DFT results

| formula | symmetry | system | method | remark | atomic volume [Å³ per atom] | measured |
|---|---|---|---|---|---|---|
| CdZnS2 | P3m1, trigonal | +1% biaxial strain in the (0001) plane | DFT-PBEsol | - | 22 | - |
| CoRuGeSi | P4mm, tetragonal | - | LAK | - | 13 | - |
| NaCl-type InSe | - | - | DFT-PBE | - | 26 | - |
| HfCl4 | P2/c | -1% uniaxial strain along [001] | PBE+D3(BJ) | - | 27 | unstrained HfCl4 (P2/c): volume = 27.35 Å³/atom (diffraction) |
| TaCoAl2 | I4/mmm, tetragonal | - | PET-OMat-S (machine-learned potential) | not the ground state | 15 | - |
| WTaSe2Te2 | P-6m2, hexagonal | - | optB86b-vdW | - | 24 | - |
| ZnGaAlO4 | Imma, orthorhombic | - | SevenNet-l3i5 (machine-learned potential) | - | 10 | - |
| Ge9Si | I-4m2 | - | GFN1-xTB (tight binding) | - | 24 | - |
| SnSi3O8 | C2, monoclinic | - | SevenNet-0+D3(BJ) (machine-learned potential) | - | 15 | - |
| Au | Im-3m, cubic | - | rev-vdW-DF2 | - | 18 | Au (Fm-3m): volume = 16.88 Å³/atom (293 K, diffraction) |
| Pd4GeSi3 | Pm, monoclinic | - | PET-OMat-S (machine-learned potential) | - | 15 | - |
| RhPt2Pd2Au3 | P2/m, monoclinic | -1% biaxial strain in the (001) plane | PET-OMat-S (machine-learned potential) | - | 16 | - |
| ScNbC2 | R-3m, rhombohedral | -1% biaxial strain in the (11-20) plane | DFT-PBEsol | - | 11 | - |
| TiTa4NbC6 | P3m1, trigonal | +1.6% uniaxial strain along [0001] | DFT-PBEsol | - | 11 | - |
| face-centered cubic Rh | - | - | DFT-PBE | - | 14 | volume = 13.75 Å³/atom (diffraction) |
| SrPbTi2O6 | P4/mmm, tetragonal | -0.75% biaxial strain in the (001) plane | DFT-PBE | - | 12 | - |
| Sm2Cr3Sn4 | Cmce, orthorhombic | - | DFT-PBE | - | 23 | - |
| CoAgNi | P3m1, trigonal | - | EAM (force field) | - | 13 | - |
| Ga4TeSe2S | P3m1, trigonal | -0.5% uniaxial strain along [11-20] | PBE+D3(BJ) | - | 25 | - |
| cubic perovskite CsCdF3 | - | - | DFT (r2SCAN) | - | 18 | - |
| HfZr5N6 | C2/m, monoclinic | +1.5% uniaxial strain along [010] | CHGNet 0.3.0 (machine-learned potential) | - | 12 | - |
| RbCoFeF6 | C2/m | - | PBE+U | - | 16 | - |
| GeS | R3m, rhombohedral | - | DFT (LDA) | - | 19 | GeS (Pnma): volume = 20.48 Å³/atom (diffraction) |
| In2TeN | Imma, orthorhombic | - | DFT-PBE | - | 31 | - |
| zincblende GaAs | F-43m, cubic | - | GFN1-xTB (tight binding) | - | 24 | volume = 22.59 Å³/atom (diffraction) |
| In | Im-3m, cubic | - | DFT-PBE | - | 28 | In (I4/mmm): volume = 25.49 Å³/atom (diffraction) |
| HfSiO4 | P-4m2, tetragonal | - | DFT (r2SCAN) | - | 10 | HfSiO4 (I41/amd): volume = 10.73 Å³/atom (diffraction) |
| ZnInGaTe4 | C2, monoclinic | -1.5% biaxial strain in the (001) plane | DFT (r2SCAN) | - | 32 | - |
| GeF2 | Pnma, orthorhombic | - | MACE-MPA-0 (machine-learned potential) | - | 18 | GeF2 (P212121): volume = 16.73 Å³/atom (diffraction) |
| Ge5Si3 | Cm, monoclinic | -4.5% biaxial strain in the (001) plane | PET-OMAD-S (machine-learned potential) | - | 20 | - |
| Ge7Si | Pmm2, orthorhombic | +3% biaxial strain in the (100) plane | DFT-PBEsol | - | 24 | - |
| Pd2GeSi | P21 | - | PET-OMat-S (machine-learned potential) | - | 16 | - |